Simulation summary

Formula, Symmetry, Case, Theory, Average volume per atom [Å³ per atom], observed
CoNb2Si2, C2/m, -, r²SCAN, 14.1, -
Ta2W3Mo2, R-3m, -, HSEsol+SOC, 15.9, -
AgScS2O8, C2/m, -, GGA-PBEsol, 14.2, -
Na2CrO4, R-3, -, PET-OMat-S (machine-learned potential), 16.4, Na2CrO4 (Cmcm): volume 13.84 Å³/atom (diffraction)
FeMn2Si2, Immm, -, GGA-PBEsol, 11.9, -
Hf4Nb4Mo, I4/mmm, under uniaxial strain of -2.4% in the [100] direction, PET-OMAD-S (machine-learned potential), 18.8, -
Pb4SnSe3Te2, R3m, under biaxial strain of +1.5% in the (11-20) plane, GGA-PBEsol, 30.5, -
Y2HgAl, P4/mmm, -, MS1, 24.5, -